We ran r2SCAN on PdTe5 in Cmmm, #65 and found that its volume is 31 Å³ per atom.
We ran MACE-MPA-0 (machine-learned potential) on In2RuAlO6 in R-3 and found that its volume is 11 Å³ per atom.
When ZnAl2SnN4 in Pm, #6 (Pm order with 62% unlike pairs) is calculated with r2SCAN, the volume is 12 Å³ per atom.
In experiments on unstrained CdSe (P63mc), the volume is 28.05 Å³/atom (diffraction). We ran Stillinger-Weber (force field) on hexagonal CdSe (+1.2% uniaxial strain along [1-100]) and found that its volume is 28 Å³ per atom.
When DyAgCu4 in F-43m, #216 is calculated with r2SCAN, the volume is 15 Å³ per atom.
We ran SCAN on BeCd3TeS3 in Amm2, #38 and found that its volume is 24 Å³ per atom.
We ran r2SCAN on Pd3Cu7 in C2/m (+2.4% uniaxial strain along [001]) and found that its volume is 13 Å³ per atom.
When In2Ga2PSb3 in P3m1 is calculated with SevenNet-0 (machine-learned potential), the volume is 31 Å³ per atom.
When RuSi in P2_1/c, #14 is calculated with PBEsol, the volume is 13 Å³ per atom.
When Y3Tl in Pm-3m, #221 is calculated with TPSS, the volume is 28 Å³ per atom.
When Ca2Mo2NO5 in P4/mmm, #123 is calculated with r2SCAN+rVV10, the volume is 12 Å³ per atom.
When HfV3C3Si in R3m, #160 is calculated with MACE-MPA-0 (machine-learned potential), the volume is 11 Å³ per atom.
We ran rVV10 on FePd2Zn in I4/mmm (spins parallel) and found that its volume is 15 Å³ per atom.
When ordered Ta4CoAl0.5Ga0.5 in P422, #89 (-3% biaxial strain in the (001) plane) is calculated with r2SCAN, the volume is 16 Å³ per atom.
When Nb2TaSiGe5 in C2, #5 (-2.4% biaxial strain in the (001) plane) is calculated with r2SCAN, the volume is 15 Å³ per atom.
We ran PBEsol on Ti4MoSi3 in Cmmm, #65 (at 4 GPa) and found that its volume is 14 Å³ per atom.
When VSb3S8 in R-3m, #166 is calculated with vdW-DF2, the volume is 25 Å³ per atom.
When Hf3FeRh2 in P4/mmm is calculated with PBEsol, the volume is 16 Å³ per atom.
We ran r2SCAN on Sr4Ru2CoNiSi4 in C2 and found that its volume is 24 Å³ per atom.
We ran SCAN+rVV10 on C4H6S in C2/c, #15 and found that its volume is 10 Å³ per atom.
We ran PET-OMAD-S (machine-learned potential) on Nb7Co6 mu phase (at 8 GPa) and found that its volume is 13 Å³ per atom.
When WRu3 in Imm2, #44 (-1.5% uniaxial strain along [001]) is calculated with PET-OMAD-S (machine-learned potential), the volume is 14 Å³ per atom.
We ran GFN1-xTB (tight binding) on GeSi5 in P2/c, #13 and found that its volume is 22 Å³ per atom.
When AsP3 in R3m (-2.25% biaxial strain in the (0001) plane) is calculated with r2SCAN+D3(BJ), the volume is 23 Å³ per atom.